Simulation summary

## rhombohedral Mg2 O6 Sc1 Ta1 [#146], zirconium on the scandium site, 1 out of 4
mBEEF results
calculated widest band gap in the vicinity of the Fermi level: 4.617 eV
calculated energy of the lowest unoccupied state relative to the highest occupied state: 0.026 eV

## Cu2CdSiS4 [Pmn21], Zr substituting for Cd, 1 in 4
DFT (r2SCAN) results
calculated widest band gap in the vicinity of the Fermi level: 1.520 eV
calculated energy of the lowest unoccupied state relative to the highest occupied state: 0.110 eV
measured: undoped Cu2CdSiS4 (orthorhombic, Pmn21): band gap 2.45 eV

## triclinic Al2 In5 P7 [#1], gallium on the indium site (site 3 of 5), 1 out of 10
hybrid DFT (HSE06) results
calculated widest band gap in the vicinity of the Fermi level: 2.139 eV
calculated energy of the lowest unoccupied state relative to the highest occupied state: 2.139 eV

## orthorhombic Cu1 K1 S3 Th1 [#63], neutral thorium vacancy defect, 36-atom host supercell
DFT (r2SCAN) results
calculated widest band gap in the vicinity of the Fermi level: 2.020 eV
calculated energy of the lowest unoccupied state relative to the highest occupied state: 0.176 eV
measured: undoped Cu1 K1 S3 Th1 (Cmcm): optical gap 2.95 eV (at an unstated temperature, by optical spectroscopy)